Calculated properties

Task: estimate the PBE result for Pt$_{2}$Rh in #71.
Answer: density of electronic states g(E) within roughly 0.2 eV on either side of the Fermi level 1.987 states/eV per atom and average band velocity magnitude at E$_{F}$ 3.429 10⁵ m/s

Q: What does HSE06@PBE give for zirconium germanate (ZrGeO$_{4}$) in #119?
A: The computed direct gap E$_{g}$,dir is 5.364 eV.

Task: estimate the PBEsol result for CrNb$_{3}$C$_{2}$N$_{2}$ in #8.
Answer: density of electronic states g(E) within roughly 0.2 eV on either side of the Fermi level 0.349 states/eV per atom

Q: What does PBE give for manganese selenide (MnSe) in #194 (remark: not the ground state)?
A: The net spin moment is 1.6 μB/atom.

Task: estimate the PBEsol result for In$_{2}$Ag in #139 (initial structure: Fmmm) (remark: doubtful: it includes the strain energy of another functional's geometry).
Answer: relative energy E$_{rel}$ (reference: I4/mmm structure) 0.39 meV per atom

Q: What does r2SCAN+rVV10 give for SnGeCO in P3m1?
A: The formation energy is 0.1 eV/atom.

Task: estimate the PBE0@PBE result for zinc sulfide (ZnS) in #186 (same cell size and shape as ZnSe).
Answer: computed band gap 3.2 eV
When unstrained ZnS (sphalerite, F-43m) is measured, the band gap is 3.7 eV (0 K).

Task: estimate the PBEsol result for TaTi in #65.
Answer: density of electronic states g(E) within roughly 0.2 eV on either side of the Fermi level 1.816 states/eV per atom and average band velocity magnitude at E$_{F}$ 3.474 10⁵ m/s

Q: What does LDA give for Sn$_{2}$CoLi$_{6}$ in #189 (remark: doubtful: it includes the strain energy of another functional's geometry)?
A: The formation energy is -0.1 eV/atom.

Task: estimate the PBE0 result for Al4P2BiSb in Pmm2 (-2.4% uniaxial strain along [010]).
Answer: computed band gap 1.3 eV

Q: What does PBE+D3(BJ) give for NbLiNCl in #187 ((0001)-plane biaxial strain: +1.6%)?
A: The relative change in the (0001) interplanar spacing is -0.329 %.

Q: What does PET-OMat-S (machine-learned potential) give for ordered Ta$_{0.5}$Nb$_{0.5}$N in #43?
A: The G$_{VRH}$ is 220.3 GPa, the E$_{Hill}$ is 541.2 GPa, the maximum phonon frequency at Γ (simulation cell) is 643.8 cm-1, the total energy with respect to the Pmm2-ordered phase is -1.211 meV per atom, the Poisson's ratio from the Hill-averaged bulk and shear moduli is 0.228 and the polycrystalline longitudinal elastic wave velocity v$_{l}$ is 7.423 km/s.

Task: estimate the r2SCAN result for WC-type MoN in P-6m2 (-1% uniaxial strain along [1-100]) (remark: without LO-TO splitting).
Answer: highest optical phonon frequency at Γ 503 cm-1

Q: What does rev-vdW-DF2 give for manganese disulfide (MnS$_{2}$) in #166 (same cell size and shape as TaS$_{2}$)?
A: The density of electronic states g(E) within roughly 0.2 eV on either side of the Fermi level is 0.314 states/eV per atom, the average band velocity magnitude at E$_{F}$ is 2.014 10⁵ m/s, the spin polarization P close to the Fermi level is -17.71 % and the highest spin moment of any atom is 2.854 Bohr magnetons.
Measurements on unstrained MnS2 (pyrite, Pa-3) find an ordered moment of 5 μB (for Mn).

Q: What does PBE0@PBE give for alpha-cristobalite SiO2 in P41212?
A: The computed band gap is 8.1 eV.
Experimentally, SiO2 (phase not stated) has a band gap of 8.6 eV (bulk).

Q: What does PET-OMAD-S+D3(BJ) (machine-learned potential) give for ordered Ga$_{0.5}$Al$_{0.5}$BN$_{2}$ in #8 ((001)-plane biaxial strain: -2.4%)?
A: The average volume per atom is 8 Å3/atom.

Q: What does PBE+D3(BJ) give for CaMg$_{2}$Cl$_{6}$ in #12?
A: The electron effective mass is 0.62 m_e.

Task: estimate the PBEsol result for WMg$_{2}$B$_{6}$ in #191 (+2% (0001) biaxial strain, out-of-plane dimension fixed) (remark: doubtful).
Answer: strain energy per atom 13.65 meV per atom

Q: What does optB88-vdW give for WMo3Te8 in Imm2 (at 6 GPa)?
A: The computed direct gap E$_{g}$,dir is 0.885 eV.

Q: What does PBE give for Pt4PbBi2Sb in Pmm2 (-1.5% biaxial strain in the (001) plane)?
A: The longest Pb bond length in the first coordination shell is 2.928 Å and the relative change in the (001) interplanar spacing is 1.848 %.

Q: What does PBE+D3(BJ) give for Sn$_{2}$Pt in #164?
A: The K$_{0}$ is 69 GPa.

Q: What does PBEsol give for Ga2NAs in Pm (on the lattice of Ga2NP)?
A: The average nearest-neighbor distance ⟨d$_{NN}$⟩ is 2.067 Å and the average As-site bond length (4 nearest neighbors) is 2.330 Å.

Task: estimate the r2SCAN result for nickel orthotellurate (Ni$_{3}$TeO$_{6}$) in #146 ((0001)-plane biaxial strain: -3%).
Answer: electron effective mass 0.41 m_e

Q: What does PBE give for ordered Sn$_{0.5}$Ge$_{0.5}$S$_{2}$ in #82 (uniaxial ε_[100] = +2.4%, ε$_{⊥}$ = 0)?
A: The electron effective mass is 0.39 m_e.

Task: estimate the PBEsol result for Pb2ZrTiO6 in Pmm2 (+0.5% biaxial strain in the (010) plane).
Answer: strain energy per atom 0.407 meV per atom and average in-plane stress (tensile positive) 0.945 GPa

Task: estimate the r2SCAN result for TlZn$_{2}$Mn$_{3}$ in #123.
Answer: net spin moment 1.9 μB/atom

Task: estimate the PBE+U result for Ni$_{2}$ScLiO$_{4}$ in #129.
Answer: net spin moment 0.0 μB/atom

Q: What does SCAN give for ordered In$_{1.5}$Ga$_{0.5}$O$_{3}$ in #146?
A: The electron effective mass is 0.19 m_e.

Task: estimate the PBEsol result for GaAlN2 in P2/m.
Answer: average volume per atom 9 Å3/atom

Task: estimate the PET-OMat-S (machine-learned potential) result for a 2D sheet of tungsten disulfide (WS$_{2}$) (+0.8% in-plane uniaxial strain perpendicular to the shortest lattice vector) (remark: without LO-TO splitting).
Answer: highest optical phonon frequency at Γ 425 cm-1

Task: estimate the rev-vdW-DF2 result for ZnSnCdO$_{3}$ in #99.
Answer: mass density 6.102 g/cc, average nearest-neighbor distance ⟨d$_{NN}$⟩ 2.135 Å, cell length a 3.955 Å, c 11.99 Å and average Cd-site bond length (4 nearest neighbors) 2.246 Å

Q: What does PBEsol give for wurtzite indium antimonide?
A: The cell length a is 4.593 Å, the c is 7.556 Å, the mass density is 5.691 g/cc and the average nearest-neighbor distance ⟨d$_{NN}$⟩ is 2.817 Å.
When InSb (P63mc) is measured, a = 4.571, c = 7.522 Å (nanostructure, X-ray diffraction). When InSb (cubic -43m, F-43m) is measured, the density is 5770 kg/m³.